{"compound": "CaNa5O2", "space_group": "No. 166", "method": "r2SCAN", "resistivity at 300 K of a square wire 8 nm wide in r2SCAN [μΩ cm]": 20.2}
{"compound": "Mg4NF5", "space_group": "No. 65", "method": "r2SCAN+rVV10", "density [g/cm³]": 3.17, "energy above competing phases [meV/atom]": 60, "cohesive energy [eV/atom]": 4.75}
{"compound": "Li2ZnGeO4", "space_group": "Cmc21", "method": "r2SCAN", "energy of formation [eV per atom]": -2.0}
{"compound": "TcReTi", "space_group": "No. 164", "system": "wavelength: 633, thickness: 10", "method": "PBEsol, from the optical spectrum", "plasma energy of the free electrons [eV]": 5.16}
{"compound": "TaLuN2", "space_group": "No. 160", "system": "temperature: 300", "method": "Boltzmann equation in PET-MAD (on a structure that the potential relaxed and DFT didn't)", "mean lattice thermal conductivity at 300 K by the Boltzmann equation in a learned potential [W/(m K)]": 73.60, "lattice thermal conductivity in its best direction at 300 K by the Boltzmann equation in a learned potential [W/(m K)]": 88.00, "lattice thermal conductivity in its worst direction at 300 K by the Boltzmann equation in a learned potential [W/(m K)]": 44.6, "ratio of the best direction's lattice thermal conductivity to the worst's at 300 K by the Boltzmann equation in a learned potential": 1.98, "mean lattice thermal conductivity with one isotope of each element at 300 K by the Boltzmann equation in a learned potential [W/(m K)]": 73.60, "mean width of the phonons, as a share of their frequency, at 300 K by the Boltzmann equation in a learned potential [%]": 0.3}
{"compound": "Ag3HS2", "space_group": "No. 166", "method": "r2SCAN", "calculated Kane energy of the transition across the least direct gap [eV]": 0.00, "calculated height of the onset of absorption above the band gap [eV]": 0.57}
{"compound": "ZrHf2N", "space_group": "No. 65", "method": "r2SCAN", "width of the hyperbolic range of photon energy [eV]": 0.00, "chroma C*": 4, "lightness L*": 78, "redness a*": 3, "yellowness b*": 3, "least plasma energy over polarisations [eV]": 3.01}
{"compound": "ZnZr7", "space_group": "No. 42", "method": "PBEsol", "energy of formation [eV per atom]": 0.0}
{"compound": "Cd4Pt", "space_group": "No. 229", "method": "PBEsol", "energy of formation [eV per atom]": -0.2}
{"compound": "Ga2Tl2Sb2O7", "space_group": "No. 164", "method": "r2SCAN", "density-of-states mass of the electrons [mₑ]": 0.95, "electron mass in the lightest direction [mₑ]": 0.59, "electron mass in the heaviest direction [mₑ]": 0.64, "electrons' distance to the next band at their edge [eV]": 1.22, "density-of-states mass of the holes [mₑ]": 16.61, "hole mass in the lightest direction [mₑ]": 6.35}
{"compound": "NbO2Cl", "space_group": "No. 11", "method": "HSE06", "calculated least direct gap [eV]": 4.17}
{"compound": "AlNi", "space_group": "No. 198", "method": "phonons alone in r2SCAN, at 300 K", "mean free path of electrons at 300 K in r2SCAN [nm]": 13.6}
{"compound": "Rh6ThYH2", "space_group": "No. 225", "method": "r2SCAN", "energy of formation [eV per atom]": -0.6}
{"compound": "NbOBr2F", "space_group": "No. 44", "system": "gap: HSE06, wavelength: 589, thickness: 500", "method": "r2SCAN with independent particles and HSE06's gap, at 589 nm", "refractive index at 589 nm": 2.35, "birefringence at 589 nm": 1.125}
{"compound": "LiTlO2", "space_group": "R-3m", "method": "r2SCAN", "density [g/cm³]": 8.49, "energy above competing phases [meV/atom]": 38, "cohesive energy [eV/atom]": 3.57}
{"compound": "PdNbSi", "space_group": "No. 62", "method": "r2SCAN", "root-mean-square Fermi velocity [10⁵ m/s]": 2.79, "ratio of the highest to the lowest plasma frequency": 1.12}
{"compound": "CsTlCO3", "space_group": "P3m1", "method": "HSE06", "calculated band gap [eV]": 2.7}
{"compound": "Tl2MgSiSe4", "space_group": "I-42m", "method": "r2SCAN+rVV10", "net moment [μB per atom]": 0.0}
{"compound": "L12 Cu3Pt", "system": "compare: elements", "method": "LDA", "calculated band gap in LDA [eV]": 0.00, "experiment": "band gap 0 eV (ordered L1_2, metallic, no gap)"}
{"compound": "CuSe", "space_group": "No. 205", "system": "element: Cu", "method": "PET-MAD, harmonic (on a structure that the potential relaxed and DFT didn't)", "lowest optical phonon at Γ (negative if imaginary) by a learned potential [cm⁻¹]": 34, "highest phonon at Γ without the LO shift by a learned potential [cm⁻¹]": 226, "lowest phonon among the waves that double the cell (negative if imaginary) by a learned potential [cm⁻¹]": 30, "most imaginary phonon (negative, or 0 if there is none) by a learned potential [cm⁻¹]": 0, "top of the phonon spectrum by a learned potential [cm⁻¹]": 228, "mean phonon frequency by a learned potential [cm⁻¹]": 137, "experiment": "CuSe (hexagonal CuSe, P63/mmc): highest zone-centre phonon 262 cm⁻¹ (powder, micro-Raman spectroscopy)"}
{"compound": "LaCs3I4Br2", "space_group": "No. 81", "method": "G0W0 from r2SCAN", "calculated excess of the least direct gap over the band gap by G0W0, before the exciton [eV]": 0.04}
{"compound": "Al2Mg", "space_group": "No. 227", "method": "isotropic Eliashberg theory in PBEsol", "superconducting temperature by isotropic Eliashberg theory [K]": 1.0}
{"compound": "half-Heusler RuZrSb", "method": "r2SCAN", "phonon-limited resistivity at 300 K along the best direction in r2SCAN [μΩ cm]": 62.81, "ratio of the highest to the lowest resistivity by direction in r2SCAN": 1, "phonon-limited resistivity at 77 K by Ziman's formula in r2SCAN [μΩ cm]": 10.64, "rise of the phonon-limited resistivity with temperature at 300 K in r2SCAN [% per K]": 0.356, "Drude lifetime of the electrons at 300 K in r2SCAN [fs]": 4.6, "plasma energy in r2SCAN [eV]": 4.10}
{"compound": "BiSeCl", "space_group": "Pnma", "method": "r2SCAN+rVV10", "static permittivity": 23}